Crystal; Symmetry; System; Method; Remark; Result; experimental value
ZrAgGa; F-43m; -; DFT-HSE06; doubtful: it includes the strain energy of another functional's geometry; E_form -0.14 eV/atom; -
ordered Mg0.25Zn0.75Se; Amm2; -; DFT-r2SCAN; -; avg. distance from Zn to its 4 NNs 2.469 angstrom; -
Sc2Zr2CoNiZn2; I4mm; at 8 GPa; WC; doubtful: the average over energy may be far from the value at the Fermi level itself, and can even change the other way; average DOS within approximately ±0.2 eV of the Fermi level 0.812 states/eV per atom; -
Al5InP6; C222; on the lattice of InAl5As6; DFT-HSE06; -; calculated direct band gap 2.490 eV; -
Mo6N; P-31m; -; DFT-PBEsol; -; "average DOS within approximately ±0.2 eV of the Fermi level 0.868 states/eV per atom; G_VRH 70.72 GPa; Hill-averaged Young's modulus 195.7 GPa; C11 405.0 GPa; C12 232.7 GPa; C13 201.3 GPa"; -
ordered Ra2SrSe1.5S1.5; C2; -; DFT-r2SCAN; doubtful; harmonic mean of the directional hole effective masses 0.589 m₀; -
ordered Ba0.5Sr0.5GeO3; Fm-3m; -; rigid-ion Morse (force field); without LO-TO splitting; top zone-centre optical mode 842 cm-1; -
PtSe2Br6; P-1; -; PET-OMat-S+D3(BJ) (machine-learned potential); -; average volume per atom 30.4 Å³ per atom; -
Ag2Sc3Mg; P4/mmm; -; DFT (LDA); -; average DOS within approximately ±0.2 eV of the Fermi level 0.997 states/eV per atom; -
ordered Cd0.25Hg0.5Zn0.25Te0.75S0.25; Pm; -; DFT-r2SCAN; -; "maximum phonon frequency at Γ (simulation cell) 257.4 cm-1; energy of mixing ΔE_mix (reference states: CdHg2ZnTe4 and CdHg2ZnS4, both in space group Amm2) 31.83 meV atom⁻¹"; -
wurtzite-derived Mg2SbN3; Cmc21; -; r2SCAN+D3(BJ); -; average volume per atom 13.3 Å³ per atom; -
ZnPtLa2N; P4/mmm; -; PET-OMat-S (machine-learned potential); -; average volume per atom 21.0 Å³ per atom; -
GaZnNO; Pmc21; on the lattice of ZnAlNO; B3PW91; -; calculated direct band gap 3.232 eV; -
Mg3K2GeP4; C222; -; DFT-PBEsol; -; average volume per atom 24.1 Å³ per atom; -
CdBeSe2; Pmc21; -; OFR2; -; harmonic mean of the directional hole effective masses 0.410 m₀; -
lanthanum indate (LaInO3); P63/mmc; -; r2SCANh; -; calculated band gap 3.52 eV; -
AlGaAgCuO4; I-4; -; RPA@r2SCAN; doubtful: the cell and its end members may not have kept one structure; energy of mixing ΔE_mix (reference states: Ag2GaAlO4 and Cu2GaAlO4, both in space group I-4) 30.49 meV atom⁻¹; -
TlYGeBr6; P312; -; DFT-HSE06; -; "calculated direct band gap 4.265 eV; harmonic mean of the directional hole effective masses 1.962 m₀"; -
WCoF6; R-3; on the lattice of MnWF6; DFT-r2SCAN; "doubtful: it relaxed to a cell whose proportions differ from the given one's by over 8%; without LO-TO splitting"; top zone-centre optical mode 591 cm-1; -
Al4Cu2Ru; I4/mmm; -; DFT-r2SCAN; -; "ρ 5.518 g cm⁻³; average nearest-neighbour interatomic distance 2.547 angstrom; a 5.682 angstrom; cell length c 6.264 angstrom; average nearest-neighbor distance at the 8-coordinate Ru site 2.547 angstrom"; -
eta-Mn3N2; I4/mmm; -1.6% uniaxial strain along [001]; DFT-r2SCAN; -; magnetic moment 0.00 μB per atom; -
Ni4CaO8; R-3m; -; optB86b-vdW+U; -; magnetic moment 0.15 μB per atom; -
SnSc2Te4; Cmmm; -; PET-OMat-S (machine-learned potential); -; average volume per atom 30.0 Å³ per atom; -
ordered In0.6Ga0.2Al0.2N; R3m; -; r2SCAN+rVV10; -; calculated band gap 0.54 eV; -
Bi2Zr2Sc4ON; I4/mmm; -; DFT-r2SCAN; -; "C33 146.6 GPa; C44 7.67 GPa; ν (Hill average) 0.382"; -
brownmillerite dicalcium aluminate; -; -; DFT-PBEsol; -; average volume per atom 11.2 Å³ per atom; -
L10 PtV; -; +1% uniaxial strain along [001]; TPSS; -; calculated band gap 0.00 eV; -
SnCdPbS3; P3m1; -0.75% biaxial strain in the (0001) plane; SevenNet-0 (machine-learned potential); -; "strain energy E_s 0.631 meV atom⁻¹; average in-plane normal stress (+ tensile, − compressive) -0.556 GPa"; -
RuZrSi2; R-3m; -; DFT-PBEsol; -; "mean ρ_0 × λ over crystal directions 14.71 10⁻¹⁶ Ω m²; in-plane ρλ product 13.21 10⁻¹⁶ Ω m²; bulk resistivity × MFP, c direction 19.02 10⁻¹⁶ Ω m²; ν (Hill average) 0.309; longitudinal wave velocity of the polycrystalline aggregate 6.481 km/s; aggregate shear-wave velocity V_S 3.406 km/s"; -
ordered Ge0.5Si2.5N4; F-43m; at 4 GPa; DFT-PBEsol; without LO-TO splitting; top zone-centre optical mode 979 cm-1; -
C2HgN2S2; C2/m; -; rVV10; without LO-TO splitting; top zone-centre optical mode 2064 cm-1; highest zone-centre phonon 2112 cm⁻¹ (Raman spectroscopy)
Ni2SrSi2; I4/mmm; -1.2% biaxial strain in the (001) plane; DFT-HSE06; -; average volume per atom 16.7 Å³ per atom; -